DFT results

| Crystal | Symmetry | Case | observed | Method | Remark | Result |
|---|---|---|---|---|---|---|
| Pb2SiGe3 | Cm | - | - | LDA | - | lowest ω_opt(Γ) (< 0 if imaginary) 44.39 1/cm |
| Mo4V2C3 | P31m | - | - | SevenNet-l3i5 (machine-learned potential) | - | average volume per atom 12 A^3/atom |
| Nb6TiZr2 | Fmmm | under 9 GPa pressure | - | HSE06 | - | mean density of states in a window of roughly ±0.2 eV centred on EF 1.146 states/eV per atom |
| Cu4MgP2 | P4_2/mnm | - | - | HSE03 | - | mean density of states in a window of roughly ±0.4 eV centred on EF 0.096 states/eV per atom |
| Si7Sn | P-4m2 | -0.5% biaxial strain parallel to (001) | - | PBEsol | - | strain-induced change in total energy 0.533 meV per atom; ⟨σ∥⟩ (tension positive) -0.757 GPa |
| Al4As4CdS | R3m | -1% biaxial strain parallel to (10-10) | - | HSE06 | - | calculated Eg^dir 2.462 eV |
| MgO2 | Pa-3 | -3% biaxial strain in the (001) plane | - | LDA | - | average volume per atom 9 A^3/atom |
| Sc2SeTe3Zn | P1 | - | - | PBEsol | - | calculated Eg^dir 1.488 eV |
| AgCu2SbTe4 | I-42m | -0.75% biaxial strain parallel to (110) | - | HSE06 | - | average volume per atom 30 A^3/atom |
| trititanium tetranitride | R-3m | - | - | PET-OMAD-S (machine-learned potential) | - | lowest ω_opt(Γ) (< 0 if imaginary) 41.98 1/cm |
| MgAu3 | I4/mmm | on the lattice of TiAu3 | - | PBEsol | - | electron-phonon resistivity at 300 K 5 μΩ·cm |
| BiCa2LaO6 | C2/m | with the lattice vectors of Ca2LaNbO6 | - | HSE06 | - | calculated Eg^dir 3.682 eV |
| Br5Na2STa | I4mm | - | - | PBEsol | - | E_form -1.2 eV per atom |
| MgPbSSe | P4/mmm | - | - | PBEsol | - | shear modulus (VRH average) 34.79 GPa; Hill-averaged Young's modulus 87.60 GPa; elastic tensor component C11 102.2 GPa; elastic tensor component C12 56.82 GPa; elastic tensor component C13 19.37 GPa; elastic tensor component C33 149.7 GPa |
| CuPd2Sc | I4/mmm | - | - | rev-vdW-DF2 | - | mean density of states in a window of roughly ±0.2 eV centred on EF 0.320 states/eV per atom; average Fermi velocity 6.459 10⁵ m/s |
| Ga3SbTe2 | P-3m1 | - | - | HSE06 | doubtful: it includes the strain energy of another functional's geometry | E_form -0.2 eV per atom |
| 4H-zinc monosulfide | - | - | band gap 3.85 eV (4H) | PBEsol | - | calculated Eg^dir 2.128 eV |
| Ag2Al2SSe3 | C2 | +2.4% axial strain in the [100] direction | - | PET-OMAD-S (machine-learned potential) | - | average volume per atom 23 A^3/atom |
| FeNiCo2Ge8 | Immm | - | - | r2SCAN+rVV10 | - | E_form 0.1 eV per atom |
| Pt2Mo-type Ni2V | Immm | - | - | PBEsol | - | electron-phonon coupling constant λ 0.361; electron mean free path at room temperature 5.650 nm |
| S2Te3Zn5 | I-4m2 | - | - | PBEsol | doubtful | static relative permittivity 11 |
| 2H-elemental silicon | - | +1% biaxial strain parallel to (11-20) | unstrained Si (Fd-3m): volume 20.02 Å³/atom (298 K, diffraction) | PET-OMAD-S (machine-learned potential) | - | average volume per atom 20 A^3/atom |
| AlIn2PSb2 | Imm2 | - | - | PBEsol | - | average volume per atom 29 A^3/atom |
| Ga2Sc3Zn | P4/mmm | - | - | PBEsol | - | mean density of states in a window of roughly ±0.2 eV centred on EF 0.570 states/eV per atom; shear modulus (VRH average) 46.31 GPa; Hill-averaged Young's modulus 117.6 GPa; elastic tensor component C11 114.2 GPa; elastic tensor component C12 67.67 GPa; elastic tensor component C13 73.37 GPa |
| C49-titanium disilicide | - | +4.5% axial strain in the [001] direction | unstrained TiSi2 (C49, Cmcm): band gap 0 eV (metallic, no gap) | r2SCAN | - | calculated band-gap energy 0.0 eV |
| VPdS2 | P-6m2 | - | - | PET-OMat-S (machine-learned potential) | without LO-TO splitting | highest Γ-point phonon frequency 500 1/cm |
| Ca2LaO6Ta | R-3 | -0.8% biaxial strain parallel to (0001) | - | r2SCAN | - | strain-induced change in total energy 1.815 meV per atom; ⟨σ∥⟩ (tension positive) -2.533 GPa |
| CaIr6LaTi4 | I4/mmm | - | - | LDA (VWN) | doubtful: it includes the strain energy of another functional's geometry | alloy formation enthalpy from the P4/mmm parent compounds CaTi2Ir3 and LaTi2Ir3 8.288 meV per atom |
| La6AsP2Sb3 | C2/m | - | - | HSE06 | - | calculated band-gap energy 0.0 eV |
| AuC4CuRb2 | Pmmm | under 1.5 GPa pressure | - | HSE06 | - | calculated band-gap energy 2.9 eV |
| GeSn4C | Cm | at 1.5 GPa | - | LDA | - | mean density of states in a window of roughly ±0.2 eV centred on EF 0.140 states/eV per atom |
| Au2Ca3Sb2Sr | P-4m2 | - | - | r2SCAN | - | effective mass of electrons 0.25 m₀ |